Simulation summary

Ta₃Sn (space group Pm3̄m) by DFT (r2SCAN) → average volume per atom 18.7 Å³/atom [measured: Ta3Sn (Pm-3n): volume 18.36 Å³/atom (diffraction)]
In₂GaAlSb₄ (space group Pm), (100) plane strained biaxially by -0.8% by PET-OMAD-S (machine-learned potential) → strain-induced change in total energy 0.803 meV atom⁻¹, mean in-plane stress σ_∥ (positive = tensile) -0.503 GPa